First-principles data

According to PBE+U, AgFe2F7 [C2/c] has a net spin moment of 0.0 Bohr magnetons per atom. According to PW91, Na5MnO4 [Pmn21] (spins ferromagnetic) has a net spin moment of 0.4 Bohr magnetons per atom. At the HSE06@PBE level, PbSnO2 [P4/nmm] shows a calculated lowest direct band-gap energy E_dir of 2.577 eV. As measured, MgZn2O3 (alloy, P63mc) has a band gap of 3.99 eV (film, optical transmission). At the HSE06@PBE level, MgZn2O3 [P3m1] (-1.5% biaxial strain in the (10-10) plane) shows a calculated VBM–CBM gap of 2.9 eV. At the MS2 level, ordered PbHf₀.₅Ti₀.₅O₃ [R3m, #160] (remark: doubtful: it includes the strain energy of another functional's geometry) shows a ΔH_f of -2.4 eV per atom. According to PET-MAD-S 1.6 (machine-learned potential), CsCl-type YAu has a G_VRH of 30.44 GPa, an aggregate Young's modulus Y (VRH) of 80.90 GPa, an elastic stiffness constant C11 of 121.5 GPa, an elastic stiffness constant C12 of 57.43 GPa, an elastic stiffness constant C44 of 29.43 GPa and a Voigt-Reuss-Hill Poisson ratio ν_VRH of 0.329. According to PET-MAD-S 1.6 (machine-learned potential), ordered Ge₀.₅Sn₂.₅N₄ [I-4, #82] has a G_VRH of 50.42 GPa, an aggregate Young's modulus Y (VRH) of 131.6 GPa, an elastic stiffness constant C11 of 139.6 GPa, an elastic stiffness constant C12 of 106.2 GPa, an elastic stiffness constant C13 of 90.86 GPa and an elastic stiffness constant C33 of 159.8 GPa. At the optB88-vdW level, ordered W₀.₅Mo₀.₅SeTe [P-6m2, #187] ((0001)-plane biaxial strain: -0.75%) shows a volume of 24 Å3/atom. At the r2SCAN level, MnSi [P6₃/mmc, #194] (wurtzite starting geometry) (remark: doubtful: it includes the strain energy of another functional's geometry) shows a relative total energy (P213 phase taken as zero) of 575.8 meV/atom. According to PBEsol, ordered BaZr₀.₅Ti₀.₅O₃ [Fm-3m, #225] has a calculated lowest direct band-gap energy E_dir of 2.304 eV. According to GW (G₀W₀@PBEsol), Cu2WS2Se2 [Fmm2] (at 2 GPa) has a calculated VBM–CBM gap of 1.4 eV. In the lab, BiOF (P4/nmm) shows a band gap of 3.6 eV (approximate value). At the GW (G₀W₀@PBE) level, BiOF [R-3m, #166] shows a calculated lowest direct band-gap energy E_dir of 4.207 eV. According to r2SCAN, Cd₂BeSSe₂ [I-4m2, #119] has a bulk modulus of 62 GPa. At the PBE level, TaP [P6₃/mmc, #194] (under 7.5 GPa) shows a volumetric strain of -3.489 %. At the PBEsol level, Ag₅CuSn₂ [Pmm2, #25] ((100)-plane biaxial strain: -3%) (remark: doubtful) shows a density of states within about 0.2 eV of the Fermi energy of 0.241 states/eV per atom. According to PBE, B2 WMo [Pm-3m] (+1.5% biaxial strain in the (001) plane) has a volume of 16 Å3/atom.